Calculations on TiMo<sub>2</sub>Cu in F-43m, No. 216 with PBEsol yield a volume per atom of 14.5 Å³ per atom.
With MS-PBEl, we obtain for InBSb2 in R3m a volume per atom of 24.6 Å³ per atom.
Calculations on In<sub>3</sub>Al<sub>2</sub>P<sub>2</sub>Sb<sub>3</sub> in R3m, No. 160 with GAM yield a volume per atom of 30.4 Å³ per atom.
Calculations on Ca2Li3Ga in Cm with PET-OMat-S (machine-learned potential) yield a volume per atom of 24.9 Å³ per atom.
Calculations on Al<sub>3</sub>P<sub>2</sub>As in Imm2, No. 44 (under biaxial strain of +1.6% in the (001) plane) with GFN1-xTB (tight binding) yield a volume per atom of 21.7 Å³ per atom.
Calculations on CaZrB4 in P6/mmm with BEEF-vdW yield a volume per atom of 11.2 Å³ per atom.
With HSE06, we obtain for AuSnSb in P2<sub>1</sub>3, No. 198 a volume per atom of 24.7 Å³ per atom.
With PBEsol+D3(BJ), we obtain for RbKLi<sub>2</sub>Se<sub>2</sub> in P4mm, No. 99 (under biaxial strain of +1.5% in the (110) plane) a volume per atom of 24.0 Å³ per atom.
Measurements on unstrained MnSiO3 (P-1) find a volume of 11.50 Å³/atom (diffraction). Calculations on MnSiO<sub>3</sub> in R-3, No. 148 (under biaxial strain of +1.6% in the (0001) plane) with PBEsol yield a volume per atom of 9.6 Å³ per atom.
Calculations on Cd<sub>3</sub>HgS<sub>2</sub>Te<sub>2</sub> in P3m1, No. 156 (uniaxial [0001] strain of +1%) with LDA yield a volume per atom of 29.0 Å³ per atom.
With HSE06, we obtain for Al<sub>6</sub>N<sub>3</sub>PAs<sub>2</sub> in P31m, No. 157 a volume per atom of 15.6 Å³ per atom.
Calculations on Sn<sub>4</sub>N in Cmmm, No. 65 with r²SCAN yield a volume per atom of 23.1 Å³ per atom.
With PBEsol, we obtain for HgMg<sub>4</sub>Se<sub>2</sub>Te<sub>3</sub> in R3m, No. 160 a volume per atom of 30.7 Å³ per atom.
Calculations on CaAl<sub>2</sub>SiSn in P3m1, No. 156 with HSE06 yield a volume per atom of 23.6 Å³ per atom.
Measurements on unstrained PtS2 (P-3m1) find a volume of 18.26 Å³/atom (diffraction). Calculations on PtS2 in R-3m (-2.4% biaxial strain in the (0001) plane) with GFN1-xTB (tight binding) (remark: doubtful: it relaxed to a cell whose proportions differ from the given one's by over 8%) yield a volume per atom of 16.6 Å³ per atom.
With PET-OMat-S (machine-learned potential), we obtain for ZnZrRuRh in F-43m a volume per atom of 15.6 Å³ per atom.
Calculations on Nb<sub>2</sub>Ti<sub>2</sub>CN<sub>3</sub> in Pm, No. 6 with SevenNet-l3i5 (machine-learned potential) yield a volume per atom of 10.8 Å³ per atom.
With r²SCAN, we obtain for Na2RbPS4 in I-42m a volume per atom of 25.9 Å³ per atom.
Calculations on W<sub>3</sub>Fe<sub>5</sub> in P4/mmm, No. 123 with EAM (force field) yield a volume per atom of 13.0 Å³ per atom.
With HSE06, we obtain for Ba<sub>2</sub>Au<sub>3</sub>Ga in Pmm2, No. 25 a volume per atom of 28.6 Å³ per atom.
Calculations on BaAgSbSe<sub>3</sub> in P2<sub>1</sub>/m, No. 11 with SevenNet-l3i5 (machine-learned potential) yield a volume per atom of 28.8 Å³ per atom.
Calculations on Ba2Rh2Si in R-3m with PBEsol yield a volume per atom of 29.2 Å³ per atom.
Experiment gives unstrained KTaO3 (Pm-3m) a volume of 12.69 Å³/atom (298 K, diffraction). Calculations on KTaO3 in Pm-3m (+1.2% uniaxial strain along [001]) with PBEsol yield a volume per atom of 12.8 Å³ per atom.
Calculations on CsKPbF<sub>6</sub> in P3m1, No. 156 (under biaxial strain of -1% in the (0001) plane) with OFR2 yield a volume per atom of 17.5 Å³ per atom.